Calculated properties

Formula	Symmetry	Case	Functional	Remark	Result	expt.
BaAgZn2Ga	Imm2	-	r2SCAN+SOC	-	volume per atom 23 A^3/atom	-
wurtzite-derived Zn3MoN4	-	ε_biax = -2% in the (001) plane	r2SCAN	-	volume per atom 12 A^3/atom	unstrained Zn3MoN4 (Pmn21): volume = 12.33 Å³/atom (295 K, diffraction)
BaZn3Al	I4mm	-	PBEsol	-	electronic DOS in a window of about ±0.2 eV centered on the Fermi energy 0.647 states/eV per atom; G_H 21.34 GPa; Young's modulus (Voigt–Reuss–Hill average) 56.29 GPa; elastic tensor component C11 99.75 GPa; elastic tensor component C12 10.66 GPa; elastic tensor component C13 45.17 GPa	-
Ta4MoC4	No. 87	-	PBEsol	-	bulk modulus B 299 GPa	-
Mo2N	Pmmn	-	MS-B86bl	-	volume per atom 12 A^3/atom	Mo2N (I41/amd): volume = 11.76 Å³/atom (diffraction)
Mg2Zn3CdS2Se4	P1	-	PET-OMat-S (machine-learned potential)	-	frequency of the lowest Γ-point optical mode (negative values denote imaginary frequencies) 51.34 cm^-1	-
K4H2ClBr	P2/m	-	HSE06	without LO-TO splitting	ω_max(Γ) 606 cm^-1	-
Lu3GaInN5	No. 44	-	r2SCAN	-	frequency of the lowest Γ-point optical mode (negative values denote imaginary frequencies) -185.2 cm^-1	-
TaCo2Ni	No. 123	-	r2SCAN-L	-	magnetic moment 0.2 μB/atom	-
Hf3P4	I-43d	-	r2SCAN	-	enthalpy of formation -1.1 eV atom⁻¹	-
CsKLi2ZrSe4	No. 3	-3% [100] uniaxial strain, lateral dimensions fixed	PBEsol	-	static k value 11	-
Al2CO	R-3m	-	PBEsol	doubtful	static k value 15	-